According to r2SCAN, monoclinic Ta5NbC3 [Cm, #8] (-1% biaxial strain in the (100) plane) has a volume of 13.7 Å³ per atom.
At the LDA level, tetragonal GaAlSeO6 [P-421m, #113] (on the lattice of GaAlTeO6) shows a calculated band gap of 0.00 eV.
At the optB88-vdW level, GaAlC [F-43m] shows a formation energy of 0.92 eV per atom.
According to PBEsol, trigonal Ti4SSe7 [P3m1, #156] (remark: doubtful: it includes the strain energy of another functional's geometry) has a formation energy of -1.17 eV per atom.
Measurements on ZrSiO4 (I41/amd) find a volume of 10.93 Å³/atom (diffraction). According to PBEsol, ZrSiO4 [I41/amd] has a volume of 10.9 Å³ per atom.
According to LDA, GaAl2AsSb2 [P3m1] has a formation energy of -0.22 eV per atom.
As measured, CsVMo2O8 (P-3m1) has a volume of 18.45 Å³/atom (diffraction). At the PBE+U level, trigonal CsVMo2O8 [P-3m1, #164] shows a volume of 19.6 Å³ per atom.
According to MACE-MPA-0 (machine-learned potential), orthorhombic ScNbO4 (scandium niobate) [Cmmm, #65] (+1.5% uniaxial strain along [100], other dimensions held) has an energy relative to the unstrained cell of 3.668 meV/atom and a uniaxial stress, positive in tension of 6.296 GPa.
At the PBEsol level, Al4AsSb3 [Cmmm] (at 4 GPa) shows a density of states within about 0.2 eV of the Fermi level of 0.439 states/eV per atom.
At the PBE+D3(BJ) level, WNbS4 [P-6m2] (+1% biaxial strain in the (0001) plane) shows a volume of 18.3 Å³ per atom.
According to MACE-MPA-0 (machine-learned potential), monoclinic FePtNi2 [P2/m, #10] (remark: without LO-TO splitting) has a highest zone-center phonon of 258 cm⁻¹.
At the r2SCAN level, MnRu3 [P4/mmm] (remark: doubtful) shows a calculated band gap of 0.00 eV.
At the PET-OMAD-S (machine-learned potential) level, orthorhombic AgAuTe [Fddd, #70] (remark: without LO-TO splitting) shows a highest zone-center phonon of 197 cm⁻¹.
According to PBEsol, orthorhombic W2MoO9 [Cmmm, #65] (+0.75% shear strain between [001] and [010]) has an energy relative to the unstrained cell of 0.152 meV/atom and a shear stress of 0.431 GPa.
As measured, LiNbO3 (rhombohedral, R3c) has a formation enthalpy of -1342 kJ/mol, or -2.782 eV/atom (powder, 298 K, oxide melt solution calorimetry with thermochemical cycle). At the PBE level, paraelectric LiNbO3 [R-3c] (remark: doubtful: it includes the strain energy of another functional's geometry) shows a formation energy of -2.50 eV per atom.
At the PBEsol level, tetragonal Mn3PtN [P-4m2, #115] (-3.6% biaxial strain in the (001) plane) shows a density of states within about 0.4 eV of the Fermi level of 0.883 states/eV per atom, a largest spin moment on one atom of 2.427 μB, an energy relative to the unstrained cell of 37.25 meV/atom and a mean in-plane stress, positive in tension of -15.74 GPa.
According to PBE, orthorhombic BaSrHf2O6 [Imm2, #44] (remark: doubtful) has an electron effective mass of 0.56 electron masses.
According to PBEsol, Pb2GeSn [P3m1] has a density of 7.527 g/cm³, a mean distance to the nearest neighbour of 2.752 Å, a lattice constant a of 4.192 Å, a lattice constant c of 8.783 Å and a mean distance from the Pb site to its 4 nearest neighbours of 3.087 Å.
According to PET-MAD-S 1.6 (machine-learned potential), a sheet of CaPb3I8 (+3% biaxial strain in its plane) has an energy relative to the unstrained cell of 6.448 meV/atom and a mean in-plane stress, positive in tension of 0.529 N/m.
Measurements on unstrained TiO2 (anatase, I41/amd) find a smallest direct gap of 3.98 eV (experiment quoted from earlier work). At the PBE level, trigonal TiO2 (titanium dioxide) [P3221, #154] (+1.6% biaxial strain in the (0001) plane) shows a calculated smallest direct gap of 3.410 eV.
At the PBE level, monoclinic LaY5O9 [Cm, #8] (+0.8% biaxial strain in the (001) plane) shows an electron effective mass of 1.13 electron masses.
At the LDA level, CoNiSnSi [P4mm] shows a volume of 13.3 Å³ per atom.
According to PET-OMat-S (machine-learned potential), orthorhombic Ba3ZrTi2O9 [Cmm2, #35] (-0.8% biaxial strain in the (100) plane) has an energy relative to the unstrained cell of 1.353 meV/atom and a mean in-plane stress, positive in tension of -2.009 GPa.
At the PET-OMat-S (machine-learned potential) level, monoclinic TiV3Co4Si4 [Pm, #6] (+1.6% uniaxial strain along [100]) shows a volume of 12.4 Å³ per atom.
According to rev-vdW-DF2, cubic AlCNi3 [Pm-3m, #221] has a density of states within about 0.2 eV of the Fermi level of 0.407 states/eV per atom.
According to PBEsol, rhombohedral ScAlO3 (scandium aluminate) [R32, #155] (R3 order with 29% unlike pairs) has a hole mass (harmonic mean over directions) of 2.598 m_e and an energy relative to the R3c order of 35.92 meV/atom.
According to SevenNet-0 (machine-learned potential), hexagonal TaSiC2 [P63mc, #186] has a volume of 12.2 Å³ per atom.
At the HSE03 level, a sheet of MnSb2F12 (+1.5% uniaxial strain in its plane, at right angles to a shortest lattice vector, other dimensions held) shows an electron affinity of 5.49 eV.
According to CHGNet 0.3.0 (machine-learned potential), orthorhombic AgNa4Cl5 [Immm, #71] (-3% biaxial strain in the (001) plane) has an energy relative to the unstrained cell of 3.679 meV/atom and a mean in-plane stress, positive in tension of -0.907 GPa.
At the PBE0 level, hexagonal ScB5N6 [P-62m, #189] (on the lattice of AlB5N6) shows a calculated band gap of 4.15 eV.
According to r2SCAN, monoclinic Al2GeSiO7 [Cm, #8] (+0.5% biaxial strain in the (001) plane) has an electron effective mass of 0.45 electron masses.
According to Vashishta (force field), high quartz (silica) (-1.2% uniaxial strain along [1-100]) has an energy relative to the unstrained cell of 0.400 meV/atom and a uniaxial stress, positive in tension of -0.813 GPa.